r2SCAN meta-GGA run on RbZn3GaS5 (space group #17) finished: cell volume per atom = 21.6 Å³/atom
r²SCAN+rVV10 run on HgCd3Se4 (space group #215) finished: cell volume per atom = 28.6 Å³/atom
r²SCAN+U run on Y6WMo5O18 (space group #4) finished: cell volume per atom = 12.4 Å³/atom
r2SCAN meta-GGA run on NaTaN2 (space group #227) finished: cell volume per atom = 11.4 Å³/atom
r²SCAN+U run on Cu2O (space group #12) finished: cell volume per atom = 12.9 Å³/atom [experimental value: Cu2O (Pn-3m): volume 12.96 Å³/atom (diffraction)]
r2SCAN meta-GGA run on U2Zr6P9 (space group #162) finished: cell volume per atom = 20.6 Å³/atom
r2SCAN meta-GGA run on Ti2Ru2PtTe (space group #139) finished: cell volume per atom = 19.2 Å³/atom
r2SCAN meta-GGA run on CaNi7Al8 (space group #160) finished: cell volume per atom = 13.8 Å³/atom